Computed values

When MgInSbTe in P3m1 is calculated with r²SCAN+rVV10, the computed least direct gap is 1.02 eV.
When SnWO₄ in I4₁/a is calculated with HSE, the computed band gap is 3.47 eV. As measured, SnWO4 (β, cubic, P213) has a band gap of 2.6 eV.
When Pb₂PoTe in P4/mmm is calculated with HSE, the computed band gap is 0.65 eV.
When Pb₂ZnTeO₆ in R3m is calculated with r²SCAN, the formation energy is -1.30 eV per atom.
We ran r²SCAN on KSe in P6₃/m and found that its least plasma energy over polarisations is 0.38 eV and its share of sunlight that a flat surface absorbs is 79 %.
We ran rev-vdW-DF2 on K₄Na₂O in I4/mmm and found that its magnetic moment is 0.00 μB per atom.
We ran HSE06+D3 on HfSe₂ in R3̄m and found that its computed least direct gap is 2.15 eV, its density is 7.62 g/cm³ and its energy above competing phases is 15 meV/atom. In experiments on HfSe2 (1T, P-3m1), the smallest direct gap is 2.02 eV (reflectivity). In experiments on HfSe2 (P-3m1), the density is 7.46 g/cm³.
When CsTlF₄ in P4/mmm is calculated with r²SCAN, the volume is 21.6 Å³ per atom.
When Ca₂BN₂(N₃) in C2/m is calculated with r²SCAN, the electronic permittivity is 3.30, the lowest optical vibration at Γ is 114 cm⁻¹ and the highest vibration at Γ, with the longitudinal shift is 2210 cm⁻¹.
When CsReCl₄ in P4/mmm is calculated with rev-vdW-DF2, the volume is 38.0 Å³ per atom.
When HgZnAsO4 in P-1 (start: r²SCAN) is calculated with GW (G0W0@r²SCAN), the computed band gap is 4.42 eV.
We ran r²SCAN on antiperovskite Ca₃SbN and found that its electronic permittivity is 8.63, its lowest optical vibration at Γ is 115 cm⁻¹, its highest vibration at Γ, with the longitudinal shift is 428 cm⁻¹ and its mean frequency of the polar vibrations is 145 cm⁻¹.
When pyrite-type NiAs₂ in Pa3̄ is calculated with r²SCAN, the mean absorption of a small sphere in water from 700 to 1350 nm is 2.2 μm² per μm³ and the mean absorption of a small sphere in water from 400 to 700 nm is 7.4 μm² per μm³.
We ran r²SCAN on Ba2NiRhN2 in Pmmm and found that its phonon-limited resistivity at 300 K is 10.2 μΩ cm.
When RbYI₃ in P6₃22 is calculated with r²SCAN+rVV10, for the best-conducting or the mean polarisation, the photon energy at which transitions between bands give an ε2 of 1 for the best-conducting or the mean polarisation is 4.81 eV and the energy of the lowest plasmon for the best-conducting or the mean polarisation is 1.61 eV.
When PrNdSb2 in R-3m is calculated with r²SCAN+rVV10 (remark: 4f moments left out), the magnetic moment is 0.00 μB per atom.
When ScRu₂Si₂ in P4/nmm is calculated with r²SCAN, the magnetic moment is 0.00 μB per atom.
When HfP₂S₇ in C2 is calculated with r²SCAN+rVV10, the volume is 26.2 Å³ per atom.
When Hg₃ScOF₇ in P3m1 is calculated with G0W0@r²SCAN, the least direct gap by G0W0 from r2SCAN is 3.68 eV and the excess of the least direct gap over the band gap by G0W0 from r2SCAN is 0.17 eV.
We ran r²SCAN+rVV10 on YRh2Zn3 in P6/mmm and found that its highest plasma frequency of any direction is 5.98 eV and its difference between the highest and the lowest plasma frequency is 1.73 eV.
We ran r²SCAN on BeP₂ in I4₁/amd and found that its formation energy is -0.34 eV per atom.
When SbSBr in Pnma is calculated with r²SCAN+rVV10 with independent particles and r²SCAN+rVV10's gap, at long wavelengths, the long-wave birefringence by independent particles is 0.472 and the long-wave refractive index by independent particles is 2.96.
When Zr₂Zn in I4/mmm is calculated with GGA-PBEsol, the formation energy is -0.18 eV per atom.
We ran r²SCAN on BiThTe in P4/nmm and found that its plasma energy in r2SCAN is 4.24 eV, its resistivity at 300 K of a square wire 8 nm wide in r2SCAN is 36.7 μΩ cm, its phonon-limited resistivity at 77 K by Ziman's formula in r2SCAN is 5.01 μΩ cm, its rise of the phonon-limited resistivity with temperature at 300 K in r2SCAN is 0.34 % per K, its Drude lifetime of the electrons at 300 K in r2SCAN is 11.8 fs and its ratio of the highest to the lowest resistivity by direction is 16.57.